rhombohedral FeCdC2O6 (R-3, #148), AFM, alternating (10-10) planes by PBE0 -> largest local magnetic moment (spin contribution) 3.601 μ_B
Y2RuCo3 (R-3m) by N12 -> total magnetic moment per atom 0.29 μ_B/atom
4H-germanium by DFT (PBEsol) -> bulk modulus B 66 GPa [observed: Ge (diamond, Fd-3m): bulk modulus = 75 GPa (single crystal, adiabatic)]
Ni3AgCu2Sn2 (R3m) by DFT (r2SCAN) -> volume 14.0 Å3/atom
monoclinic Al4RhIr3 (P2/m, #10) by PET-MAD-S 1.6 (machine-learned potential) -> E_f -0.91 eV/atom
hexagonal SnMn2 (P-62m, #189), spin polarisation off by DFT (PBEsol) -> unit cell dimension a 7.174 Å, c lattice constant 2.776 Å, theoretical density 9.201 g cm⁻³, mean nearest-neighbour (NN) spacing 2.534 Å
orthorhombic NiZrAs (Cmcm, #63), -0.8% biaxial strain parallel to (001) by rev-vdW-DF2 -> density of states within about 0.2 eV of the Fermi energy 0.816 states/eV per atom, elastic strain energy 1.211 meV atom⁻¹, mean in-plane stress (negative in compression) -1.387 GPa
InPd4BiSb2 (Cm), Cm order by PET-OMat-S (machine-learned potential) -> volume 21.5 Å3/atom
cubic cesium fluorosilicate (Fm-3m, #225), constrained to the Cs2GeF6 lattice by hybrid DFT (HSE06) -> calculated minimum direct band gap 9.170 eV
tetragonal Pt5ScP (P4/mmm, #123) by HISS -> lowest zone-center optical phonon frequency (negative if imaginary) 76.68 cm-1
SrAu5Zn (I-4m2), at 5 GPa by DFT (r2SCAN) -> relative change in volume ΔV/V_0 -4.170 %
cubic silver phosphide (Pm-3m, #221) by WC (remark: without LO-TO splitting) -> ω_max(Γ) 370 cm-1
tetragonal SnCo2Pt5 (I4/mmm, #139), constrained to the Ni5Co2Sn lattice by MACE-MPA-0 (machine-learned potential) -> bulk modulus B 614 GPa
trigonal AlGa7Te3Se5 (P3m1, #156), at 8 gigapascals by mTASK -> calculated band gap 0.94 eV
TiGeO4 (I-4), +1.5% biaxial strain in the (001) plane by hybrid DFT (HSE06) -> calculated minimum direct band gap 6.334 eV
tetragonal Ni2RuWGe2 (P4mm, #99) by HISS -> calculated band gap 0.00 eV
Nb3Au (P4/nmm), on the lattice of Nb3Cu by DFT (PBEsol) -> density of states within about 0.2 eV of the Fermi energy 0.802 states/eV per atom
C10H8Br2I2N2Pd (P-1) by DFT-LDA (remark: doubtful) -> harmonic mean of the directional hole effective masses 5.168 m₀
orthorhombic TiHf2O5 (Cmc2_1, #36) by r2SCAN+D3(BJ) -> largest local magnetic moment (spin contribution) 1.325 μ_B
orthorhombic InAuCo (Imma, #74) by DFT (PBEsol) -> spin polarisation in the vicinity of the Fermi level -53.31 %, largest local magnetic moment (spin contribution) 1.031 μ_B
Pb3Ge5Se2Te6 (Cm), -1% uniaxial strain along [100] by PET-OMat-S (machine-learned potential) -> volume 30.0 Å3/atom
tetragonal beta-bismuth(III) oxide by sX-LDA -> calculated band gap 2.39 eV [observed: band gap = 2.58 eV (β, indirect)]
rokühnite (H4FeO2Cl2), +3% [001] uniaxial strain by DFT (PBEsol) -> volume 11.9 Å3/atom [observed: unstrained H4FeO2Cl2 (C2/m): volume = 12.57 Å³/atom (diffraction)]
orthorhombic Co2La2Mg (Cmmm, #65), FM state by SCAN+rVV10 (remark: doubtful: it includes the strain energy of another functional's geometry) -> E_f -0.05 eV/atom